Calculated properties

crystal, space group, system, theory, remark, result, experiment
CuPt-ordered Ga2PAs, No. 160, -, HSE06@PBE, -, calculated width of the largest electronic gap close to E_F 1.455 eV; calculated HOMO-LUMO energy gap ΔE_HL 1.455 eV, "Ga2PAs (alloy, F-43m): band gap = 2.0 eV (300 K)"
rock-salt YSb, Fm-3m, -, optB88-vdW, -, E_form -1.26 eV atom⁻¹, formation enthalpy = -53 kcal/mol (NaCl type)
trigonal NbTaHfC3, No. 156, "neutral antisite Hf on the Nb sublattice (Hf_Nb), 24-atom supercell", WC, -, DOS within ~0.4 eV of E_F 0.284 states/eV per atom, -
LiH4N3C3O4, P-1, -, PBE+D3(BJ), -, effective mass of electrons 2.95 mₑ, -
GeBi2Se2Te2, -, "neutral Ge vacancy in a sheet, 28-atom cell", PBE, -, work function Φ 5.16 eV, -
monoclinic SnSSe, No. 8, "sheet, number of layers: 1", LDA, doubtful, electron affinity χ 5.37 eV, -
WMo2Si6, C222, "(001) surface, 19.7 Å film", r2SCAN, -, average nearest-neighbor distance 2.521 Å; film thickness measured between the outermost atomic centers 17.64 Å; closest atom–atom distance 2.429 Å, -
aluminum arsenide, -, "(001) film, around 8 angstroms thick, outermost aluminum swapped out for gallium", PBEsol, -, work function Φ 4.88 eV, -
trigonal VTiBa2S6, No. 164, -, PBE, -, average volume per atom 22.6 A^3/atom, -
trigonal selenium, No. 152, "substitutional Cl dopant (Cl_Se), 1-in-27 doping, with -0.8% equibiaxial strain parallel to (0001)", PBE, -, calculated HOMO-LUMO energy gap ΔE_HL 0.000 eV, -
orthorhombic ZnHg2TeS2, No. 44, "(100) surface, 6.4 Å thick layer", Stillinger-Weber (force field), -, γ_surf 0.68 J/m^2, -
tetragonal NiPtCoFe, No. 99, -, EAM (force field), -, G_H 46.96 GPa; VRH Young's modulus 129.3 GPa; stiffness matrix element C11 265.5 GPa; stiffness matrix element C12 128.3 GPa; stiffness matrix element C13 170.4 GPa; stiffness matrix element C33 167.4 GPa, -
orthorhombic Al2GaBN4, No. 39, -, PBE, -, E_form -0.95 eV atom⁻¹, -
hexagonal In2TeSe, No. 186, "sheet, number of layers: 1", PBEsol+D3, -, effective mass of electrons 0.18 mₑ, -
B1 zinc(II) oxide, -, "(001) surface, 10.7 Å thick layer", PBEsol, -, VBM depth below vacuum 5.16 eV, ZnO (P63mc): ionisation energy = 8 eV (approximate)
orthorhombic InScN2, No. 59, -, r2SCAN, -, lattice constant a 3.260 Å; lattice parameter b 4.596 Å; c 6.448 Å; ρ 6.454 g/cm3; average nearest-neighbor distance 2.258 Å; closest atom–atom distance 2.226 Å, -